TPSSh run on MgBa2S2Br2 (I4/mmm, tetragonal) finished: theoretical band gap = 3.2 eV
r2SCAN meta-GGA run on LaPtGe (I41md) finished: crystallographic density Dx = 9.754 g/cm³, mean NN distance = 2.747 angstrom, lattice parameter a = 4.294 angstrom, lattice parameter c = 15.02 angstrom, Pt-site bond length averaged over the 3 nearest neighbours = 2.491 angstrom; vs experiment: a = 4.266, c = 14.965 Å (tetragonal LaPtSi-type, ordered ternary variant of alpha-ThSi2, 300 K, powder XRD)
DFT (PBEsol) run on Ba2GeO4 (Ama2, orthorhombic) finished: Hill-averaged shear modulus GH = 28.41 GPa, Hill-averaged Young's modulus = 75.05 GPa, ν_VRH = 0.321, polycrystalline longitudinal sound velocity = 4.404 km s⁻¹, vt (polycrystal) = 2.262 km s⁻¹
r2SCAN meta-GGA run on NbSc2SiO7 (Cm, monoclinic) finished: wavenumber of the lowest-lying optical phonon at the Brillouin zone centre (negative if imaginary) = 117.4 cm^-1
OFR2 run on LiNaCsAs (R3m, rhombohedral) finished: volume = 32 Å3/atom
HSE06 hybrid DFT run on GaAlIn2PAs3 (Pmm2) finished: theoretical band gap = 1.2 eV
AFQMC run on zinc blende Si0.5Ge0.5 finished: atomisation energy per atom = 4.369 eV atom⁻¹
HSE06 hybrid DFT run on TaV2TiC4 (Pmm2, orthorhombic) finished: volume = 10 Å3/atom
r2SCAN meta-GGA run on CoMn (Pm-3m, cubic), +3.6% (110) biaxial strain, out-of-plane dimension fixed finished: wavenumber of the lowest-lying optical phonon at the Brillouin zone centre (negative if imaginary) = 232.5 cm^-1
r2SCAN meta-GGA run on Al4IrCoTi4 (P-1, triclinic) finished: avg. distance from Ir to its 8 NNs = 2.623 angstrom
DFT-LDA run on ordered Sn0.5Ge0.5 (P-3m1, trigonal) finished: volume = 28 Å3/atom
r²SCAN+D3(BJ) run on In3Te4 (R-3m, rhombohedral), biaxial ε∥ = -0.5%, (0001) plane finished: electronic DOS in a window of about ±0.2 eV centered on the Fermi energy = 0.200 states/eV per atom, E(ε) − E(0) = 0.339 meV atom⁻¹, average in-plane stress (tensile positive) = -0.430 GPa
DFT (PBEsol) run on RbLi2Sb (Fm-3m) finished: E_f = -0.4 eV atom⁻¹
PBEsol+SOC run on Gd2Cu2GeSn (P-6m2) finished: magnetic moment per atom = 2.3 Bohr magnetons per atom
r²SCAN+D3(BJ)-ATM run on ordered Cs1.5Li1.5P (R-3m, rhombohedral) (remark: without LO-TO splitting) finished: ω_max(Γ) = 538 cm^-1
PET-OMAD-S (machine-learned potential) run on Tl2Se5 (I4/m, tetragonal) finished: E_f = -0.1 eV atom⁻¹
r2SCAN meta-GGA run on AgYBaSTe2 (Cmcm, orthorhombic) finished: direction-averaged optical dielectric constant = 7.285, directionally averaged long-wavelength refractive index = 2.699
r2SCAN meta-GGA run on Al2In2ScZr3 (I4mm, tetragonal) finished: theoretical band gap = 0.0 eV
HSE06 hybrid DFT run on Zn2AgPd (Fm-3m, cubic) finished: theoretical band gap = 0.0 eV
PET-OMat-S (machine-learned potential) run on ordered Sc0.4In0.4Ga0.2N (C2/m, monoclinic) finished: Hill-averaged shear modulus GH = 103.1 GPa, Hill-averaged Young's modulus = 258.0 GPa, ν_VRH = 0.252, polycrystalline longitudinal sound velocity = 6.943 km s⁻¹, vt (polycrystal) = 4.000 km s⁻¹, Debye characteristic temperature from elastic data = 580.2 K
BEEF-vdW run on ordered Mg1.5Hg0.5IrCu3 (R3m, rhombohedral) finished: volume = 15 Å3/atom
LAK run on Sn2Mg2Sr (I4/mmm, tetragonal) finished: volume = 29 Å3/atom
DFT (PBEsol) run on AgMnSc2C (P4/mmm, tetragonal), ε_[001] = +1.5%, uniaxial finished: volume = 16 Å3/atom
r2SCAN meta-GGA run on Zn4CuPdLa2 (Amm2, orthorhombic) finished: volume = 19 Å3/atom